DFT results

We ran rSCAN on CdPbS2 [No. 166] and found that its theoretical widest DOS gap near the Fermi level EF is 1.114 eV and its theoretical ε(lowest unoccupied) − ε(highest occupied) is 1.114 eV.
When a neutral H interstitial in ZrSnS4 [Imma] (24-atom cell) is calculated with GGA-PBE, the theoretical widest DOS gap near the Fermi level EF is 0.338 eV and the theoretical ε(lowest unoccupied) − ε(highest occupied) is 0.000 eV.
When P at the Ge position in wurtzite SiGe [No. 186] (on 1 of 24 sublattice sites) is calculated with r2SCAN meta-GGA, the theoretical widest DOS gap near the Fermi level EF is 0.538 eV and the theoretical ε(lowest unoccupied) − ε(highest occupied) is 0.000 eV. Measurements on Si0.5Ge0.5 (alloy, amorphous) find an optical gap of 1.43 eV (film, hydrogenated a-Si,Ge:H, about 50 at.% Ge, magnetron sputtered, Tauc plot).
When the neutral O vacancy in magnesium monoxide [No. 139] (biaxially strained by -1.2% in the (001) plane, cell of 32 atoms) is calculated with HSE06@PBE, the theoretical widest DOS gap near the Fermi level EF is 4.061 eV and the theoretical ε(lowest unoccupied) − ε(highest occupied) is 4.061 eV. Experiment gives undoped MgO (Fm-3m) a band gap of 7.77 eV (reflectance).